First-principles data

Crystal & Space group & System & Method & Result & measured \\
\hline
CaBiNiNbO6 & P-1 & - & a learned potential, harmonic, on a structure that the potential relaxed and DFT didn't & MLIP-predicted lowest ω_opt(Γ) (< 0 if imaginary) -81 cm⁻¹; highest zone-centre mode wavenumber from an ML force field neglecting LO/TO splitting 753 cm⁻¹; minimum phonon frequency over cell-doubling q-points with a machine-learned interatomic potential (negative values denote imaginary frequencies) -68 cm⁻¹; imaginary soft-mode frequency from an ML potential (most negative value, 0 if none) -81 cm⁻¹; upper limit of the phonon spectrum predicted by an ML potential 755 cm⁻¹ & - \\
KCr(TeO3)2 & R3 & - & a learned potential, harmonic, on a structure that the potential relaxed and DFT didn't & MLIP-predicted lowest ω_opt(Γ) (< 0 if imaginary) 55 cm⁻¹; highest zone-centre mode wavenumber from an ML force field neglecting LO/TO splitting 859 cm⁻¹; minimum phonon frequency over cell-doubling q-points with a machine-learned interatomic potential (negative values denote imaginary frequencies) -31 cm⁻¹; imaginary soft-mode frequency from an ML potential (most negative value, 0 if none) -31 cm⁻¹; upper limit of the phonon spectrum predicted by an ML potential 879 cm⁻¹ & - \\
monoclinic K3Pb5ThF17 & Pm & element: F & PET-MAD, harmonic, on a structure that the potential relaxed and DFT didn't & MLIP-predicted lowest ω_opt(Γ) (< 0 if imaginary) -31 cm⁻¹; highest zone-centre mode wavenumber from an ML force field neglecting LO/TO splitting 460 cm⁻¹; minimum phonon frequency over cell-doubling q-points with a machine-learned interatomic potential (negative values denote imaginary frequencies) -35 cm⁻¹; imaginary soft-mode frequency from an ML potential (most negative value, 0 if none) -35 cm⁻¹; upper limit of the phonon spectrum predicted by an ML potential 463 cm⁻¹ & - \\
tetragonal LaAg2Hg9 & I4_1/amd & element: La & a learned potential, harmonic, on a structure that the potential relaxed and DFT didn't & MLIP-predicted lowest ω_opt(Γ) (< 0 if imaginary) -20 cm⁻¹; highest zone-centre mode wavenumber from an ML force field neglecting LO/TO splitting 154 cm⁻¹; minimum phonon frequency over cell-doubling q-points with a machine-learned interatomic potential (negative values denote imaginary frequencies) -12 cm⁻¹; imaginary soft-mode frequency from an ML potential (most negative value, 0 if none) -20 cm⁻¹; upper limit of the phonon spectrum predicted by an ML potential 156 cm⁻¹ & - \\
hexagonal tantalum nitride & P-62m & - & a learned potential, harmonic, on a structure that the potential relaxed and DFT didn't & MLIP-predicted lowest ω_opt(Γ) (< 0 if imaginary) 149 cm⁻¹; highest zone-centre mode wavenumber from an ML force field neglecting LO/TO splitting 706 cm⁻¹; minimum phonon frequency over cell-doubling q-points with a machine-learned interatomic potential (negative values denote imaginary frequencies) 105 cm⁻¹; imaginary soft-mode frequency from an ML potential (most negative value, 0 if none) 0 cm⁻¹; upper limit of the phonon spectrum predicted by an ML potential 717 cm⁻¹; mean phonon frequency ⟨ω⟩ (MLIP) 405 cm⁻¹ & - \\
CaSO4 & I41/amd & - & a learned potential, harmonic, on a structure that the potential relaxed and DFT didn't & MLIP-predicted lowest ω_opt(Γ) (< 0 if imaginary) 87 cm⁻¹; highest zone-centre mode wavenumber from an ML force field neglecting LO/TO splitting 1177 cm⁻¹; minimum phonon frequency over cell-doubling q-points with a machine-learned interatomic potential (negative values denote imaginary frequencies) 61 cm⁻¹; imaginary soft-mode frequency from an ML potential (most negative value, 0 if none) 0 cm⁻¹; upper limit of the phonon spectrum predicted by an ML potential 1287 cm⁻¹; mean phonon frequency ⟨ω⟩ (MLIP) 509 cm⁻¹ & CaSO4 (Cmcm): highest zone-centre phonon = 1160 cm⁻¹ (Raman) \\
tetragonal chromium niobate & P-42_1m & - & a learned potential, harmonic, on a structure that the potential relaxed and DFT didn't & MLIP-predicted lowest ω_opt(Γ) (< 0 if imaginary) 121 cm⁻¹; highest zone-centre mode wavenumber from an ML force field neglecting LO/TO splitting 851 cm⁻¹; minimum phonon frequency over cell-doubling q-points with a machine-learned interatomic potential (negative values denote imaginary frequencies) 53 cm⁻¹; imaginary soft-mode frequency from an ML potential (most negative value, 0 if none) 0 cm⁻¹; upper limit of the phonon spectrum predicted by an ML potential 851 cm⁻¹; mean phonon frequency ⟨ω⟩ (MLIP) 401 cm⁻¹ & - \\
NaBiFeNbO6 & R3 & - & a learned potential, harmonic, on a structure that the potential relaxed and DFT didn't & MLIP-predicted lowest ω_opt(Γ) (< 0 if imaginary) 95 cm⁻¹; highest zone-centre mode wavenumber from an ML force field neglecting LO/TO splitting 834 cm⁻¹; minimum phonon frequency over cell-doubling q-points with a machine-learned interatomic potential (negative values denote imaginary frequencies) 47 cm⁻¹; imaginary soft-mode frequency from an ML potential (most negative value, 0 if none) 0 cm⁻¹; upper limit of the phonon spectrum predicted by an ML potential 849 cm⁻¹; mean phonon frequency ⟨ω⟩ (MLIP) 323 cm⁻¹ & - \\
tetragonal Ni11BeGe4 & I4_1/amd & element: Be & a learned potential, harmonic, on a structure that the potential relaxed and DFT didn't & MLIP-predicted lowest ω_opt(Γ) (< 0 if imaginary) 88 cm⁻¹; highest zone-centre mode wavenumber from an ML force field neglecting LO/TO splitting 385 cm⁻¹; minimum phonon frequency over cell-doubling q-points with a machine-learned interatomic potential (negative values denote imaginary frequencies) 71 cm⁻¹; imaginary soft-mode frequency from an ML potential (most negative value, 0 if none) 0 cm⁻¹; upper limit of the phonon spectrum predicted by an ML potential 385 cm⁻¹; mean phonon frequency ⟨ω⟩ (MLIP) 205 cm⁻¹ & - \\
Al8Ti3N12 & P31m & - & a learned potential, harmonic, on a structure that the potential relaxed and DFT didn't & MLIP-predicted lowest ω_opt(Γ) (< 0 if imaginary) 75 cm⁻¹; highest zone-centre mode wavenumber from an ML force field neglecting LO/TO splitting 863 cm⁻¹; minimum phonon frequency over cell-doubling q-points with a machine-learned interatomic potential (negative values denote imaginary frequencies) 21 cm⁻¹; imaginary soft-mode frequency from an ML potential (most negative value, 0 if none) -80 cm⁻¹; upper limit of the phonon spectrum predicted by an ML potential 928 cm⁻¹ & - \\
orthorhombic AgMg2GaSe4 & Pmn2_1 & - & a learned potential, harmonic, on a structure that the potential relaxed and DFT didn't & MLIP-predicted lowest ω_opt(Γ) (< 0 if imaginary) 32 cm⁻¹; highest zone-centre mode wavenumber from an ML force field neglecting LO/TO splitting 311 cm⁻¹; minimum phonon frequency over cell-doubling q-points with a machine-learned interatomic potential (negative values denote imaginary frequencies) 31 cm⁻¹; imaginary soft-mode frequency from an ML potential (most negative value, 0 if none) 0 cm⁻¹; upper limit of the phonon spectrum predicted by an ML potential 337 cm⁻¹; mean phonon frequency ⟨ω⟩ (MLIP) 170 cm⁻¹ & - \\
Na3LiBe2F8 & C2/m & element: Li & a learned potential, harmonic, on a structure that the potential relaxed and DFT didn't & MLIP-predicted lowest ω_opt(Γ) (< 0 if imaginary) -37 cm⁻¹; highest zone-centre mode wavenumber from an ML force field neglecting LO/TO splitting 935 cm⁻¹; minimum phonon frequency over cell-doubling q-points with a machine-learned interatomic potential (negative values denote imaginary frequencies) -48 cm⁻¹; imaginary soft-mode frequency from an ML potential (most negative value, 0 if none) -48 cm⁻¹; upper limit of the phonon spectrum predicted by an ML potential 976 cm⁻¹ & - \\
triclinic ZnO3H4 & P1 & - & a learned potential, harmonic, on a structure that the potential relaxed and DFT didn't & MLIP-predicted lowest ω_opt(Γ) (< 0 if imaginary) 82 cm⁻¹; highest zone-centre mode wavenumber from an ML force field neglecting LO/TO splitting 3729 cm⁻¹; minimum phonon frequency over cell-doubling q-points with a machine-learned interatomic potential (negative values denote imaginary frequencies) 33 cm⁻¹; upper limit of the phonon spectrum predicted by an ML potential 3734 cm⁻¹; mean phonon frequency ⟨ω⟩ (MLIP) 1042 cm⁻¹; MLIP ratio of the top to the bottom of the first phonon gap (1 if gapless) 1.09 & - \\